Calculated properties

Calculations on α-cristobalite GeO2 (space group P41212) (at 300 K) with r2SCAN meta-GGA yield a lattice thermal conductivity of 6.7 W/(m K), an isotopically pure lattice thermal conductivity of 6.8 W/(m K), a lattice thermal conductivity in 100 nm grains of 4.8 W/(m K), a lattice thermal diffusivity of 3.4 mm²/s, an isochoric heat capacity of 1.97 MJ/(m³ K) and a heat capacity weighted anharmonic linewidth percent of frequency of 2.0. Experimentally, GeO2 (P42/mnm) has a thermal conductivity of 52.9 W/(m K) (film, 1100 nm, along c, 300 K, time-domain thermoreflectance).
With r2SCAN+U, we obtain for BaSr2Mn2Si4O14 (space group C2) (at 600 K) a lattice thermal conductivity (a) of 1.8 W/(m K), a lattice thermal conductivity (b) of 1.9 W/(m K) and a lattice thermal conductivity (c) of 2.1 W/(m K).
Calculations on orthorhombic ordered Mg0.5Zn0.5Te (space group Pmn2_1) (at 300 K) with r2SCAN+rVV10 yield a lattice thermal conductivity of 9.3 W/(m K), an isotopically pure lattice thermal conductivity of 9.6 W/(m K), a lattice thermal conductivity in 100 nm grains of 4.1 W/(m K), a lattice thermal diffusivity of 7.3 mm²/s, an isochoric heat capacity of 1.28 MJ/(m³ K) and a heat capacity weighted anharmonic linewidth percent of frequency of 1.0.
With r2SCAN meta-GGA, we obtain for triclinic stannic pyrophosphate (space group P-1) (at 600 K) a lattice thermal conductivity of 1.9 W/(m K), an isotopically pure lattice thermal conductivity of 1.9 W/(m K), a lattice thermal conductivity in 100 nm grains of 1.8 W/(m K), a lattice thermal diffusivity of 0.75 mm²/s, an isochoric heat capacity of 2.59 MJ/(m³ K) and a heat capacity weighted anharmonic linewidth percent of frequency of 5.6.
Calculations on rhombohedral KYO2 (space group R-3m) (at 300 K) with r2SCAN meta-GGA yield a lattice thermal conductivity of 8.9 W/(m K), an isotopically pure lattice thermal conductivity of 8.9 W/(m K), a lattice thermal conductivity in 100 nm grains of 6.5 W/(m K), a lattice thermal diffusivity of 4.0 mm²/s, an isochoric heat capacity of 2.22 MJ/(m³ K) and a heat capacity weighted anharmonic linewidth percent of frequency of 1.7.
Calculations on cubic AgFeCr4Se8 (space group F-43m) (at 300 K) with r2SCAN meta-GGA yield a lattice thermal conductivity of 5.4 W/(m K), an isotopically pure lattice thermal conductivity of 5.4 W/(m K), a lattice thermal conductivity in 100 nm grains of 2.5 W/(m K), a lattice thermal diffusivity of 2.9 mm²/s, an isochoric heat capacity of 1.83 MJ/(m³ K) and a heat capacity weighted anharmonic linewidth percent of frequency of 1.0.
With r2SCAN+rVV10, we obtain for tetragonal BaGeP2 (space group I-42d) (at 600 K) a lattice thermal conductivity of 0.88 W/(m K), an isotopically pure lattice thermal conductivity of 0.88 W/(m K), a lattice thermal conductivity in 100 nm grains of 0.74 W/(m K), a lattice thermal diffusivity of 0.55 mm²/s, an isochoric heat capacity of 1.58 MJ/(m³ K) and a heat capacity weighted anharmonic linewidth percent of frequency of 6.0.
With r2SCAN+U, we obtain for Sr7Mn4O15 (space group P21/c) (at 300 K) a lattice thermal conductivity (a) of 1.6 W/(m K), a lattice thermal conductivity (b) of 1.7 W/(m K) and a lattice thermal conductivity (c) of 1.8 W/(m K).